Calculated properties

Ba2SbBr (space group R-3m) by r2SCAN+rVV10 -> atomic volume 42 Å3/atom
stannite-type CuZn2GaS4 by r²SCAN -> atomic volume 19 Å3/atom; vs experimental value: volume = 19.03 Å³/atom (299 K, diffraction)
CrP2O7 (space group P2_1) by r²SCAN -> atomic volume 12 Å3/atom
CuGePS (space group Pca2_1) by r2SCANh -> atomic volume 19 Å3/atom
ScInS3 (space group R3c) by r2SCAN+rVV10 -> atomic volume 22 Å3/atom
Hf3C2O (space group C2/m) by r2SCAN+rVV10 -> atomic volume 12 Å3/atom
La3Bi3O11 (space group Pn-3) by r²SCAN -> atomic volume 15 Å3/atom
Ca9In3O2 (space group P-3m1) by r²SCAN -> atomic volume 26 Å3/atom
Na2LiInP2 (space group Ibam) by HSE -> atomic volume 21 Å3/atom
SrHfGeO5 (space group C2/c) by r2SCAN+rVV10 -> atomic volume 14 Å3/atom
Ti6ZnSn (space group Pm-3) by r²SCAN -> atomic volume 17 Å3/atom
Ti5N2 (space group C2/c) by r²SCAN -> atomic volume 13 Å3/atom
La3YS6 (space group R-3) by r2SCAN+rVV10 -> atomic volume 29 Å3/atom
ScTa4C5 (space group R-3m) by r²SCAN -> atomic volume 11 Å3/atom
Cs2Mg3SnP4 (space group Cm) by r²SCAN -> atomic volume 28 Å3/atom
Zr3SiO (space group Cmcm) by r²SCAN -> atomic volume 16 Å3/atom
Mg2Pd2Ga (space group Immm) by r²SCAN -> atomic volume 17 Å3/atom
Sr5Bi3O (space group I4/mcm) by r2SCAN+rVV10 -> atomic volume 33 Å3/atom
ordered ZnSe0.25S0.75 (space group R3m) by r2SCAN+rVV10 -> atomic volume 20 Å3/atom
Zr8O3N2 (space group C2/m) by r²SCAN -> atomic volume 15 Å3/atom
InP3O9 (space group Cc) by r²SCAN -> atomic volume 13 Å3/atom; vs experimental value: volume = 13.12 Å³/atom (diffraction)
InV2O6 (space group P-1) by r2SCAN+U -> atomic volume 11 Å3/atom
Ca2Ni7 (space group R-3m) by r²SCAN -> atomic volume 14 Å3/atom
Pd13Te3 (space group Fd-3m) by r²SCAN -> atomic volume 16 Å3/atom; vs experimental value: volume = 15.88 Å³/atom (diffraction)